DFT results

1. orthorhombic CuSi2P3 in Imm2, #44: PBEsol+D3(BJ) volume 17.3 Å³ per atom
2. hexagonal MoNiAs in P-62m, #189: r²SCAN resistivity at 300 K 107.8 μΩ cm
3. tetragonal PtCuAg2 in P4mm, #99: GGA-PBEsol elastic constant C13 145.6 GPa, elastic constant C33 179.1 GPa, elastic constant C44 74.41 GPa, Drude plasma energy (mean over directions) 6.821 eV, Drude plasma energy (in the basal plane) 7.059 eV, Drude plasma energy (along c) 6.319 eV
4. trigonal Be4CdZn3Se8 in P3m1, #156: GGA-PBEsol hole mass (harmonic mean over directions) 0.519 m_e, shear modulus (Hill average) 33.15 GPa, Young's modulus (Hill average) 85.47 GPa, elastic constant C11 108.7 GPa, elastic constant C12 45.22 GPa
5. monoclinic Cu3PSSe3 in Cm, #8: r²SCAN+D4+SOC hole mass (harmonic mean over directions) 0.263 m_e
6. monoclinic Ta6C5 in C2/m, #12: r²SCAN density 14.45 g/cm³, mean distance to the nearest neighbour 2.154 Å, lattice constant a 5.445 Å, lattice constant b 9.444 Å, lattice constant c 5.441 Å, β of the conventional cell 109.7 °
7. trigonal RbLiTeI6 in P312, #149: r²SCAN lowest optical phonon at the zone centre (negative if imaginary) 22.20 cm⁻¹, mean electronic relative permittivity 4.274, long-wavelength refractive index (mean over directions) 2.067, birefringence (extraordinary less ordinary index) -0.302
8. cubic Mg6GeO8 in Fm-3m, #225: r²SCAN+D3(BJ)-ATM energy of formation -2.82 eV per atom
9. HgLaScCd in F-43m: HSE03 bulk modulus 61 GPa
10. orthorhombic BaSi in Cmcm, #63: MS-B86bl (remark: doubtful) mean Fermi velocity 2.939 10⁵ m/s
11. D022 VPt3 in I4/mmm, +0.75% uniaxial strain along [110]: PET-OMat-S (machine-learned potential) (remark: without LO-TO splitting) top optical phonon 175 cm⁻¹
12. monoclinic Au2Ge2BiSb in Pm, #6, +0.5% uniaxial strain along [001]: HSE (remark: doubtful: it relaxed to a cell whose proportions differ from the given one's by over 8%) calculated band gap 0.00 eV
13. MgGeP2 in I-42d: vdW-DF calculated band gap 1.31 eV [experiment: MgGeP2 (sphalerite, F-43m): band gap 2.0 eV]
14. rhombohedral Na2PbHgCl6 in R3, #146, +1.5% uniaxial strain along [1-100], other dimensions held: HSEsol+SOC calculated band gap 3.11 eV
15. chalcopyrite InGaP2 in I-42d: DFT-LDA energy relative to the P-4m2 structure -13.48 meV/atom
16. orthorhombic MgSiN2 in Pna2_1, #33, +1.2% uniaxial strain along [100]: HSE calculated smallest direct gap 5.921 eV [experiment: MgSiN2 (Pna21): smallest direct gap 6.35 eV (film, optical transmittance)]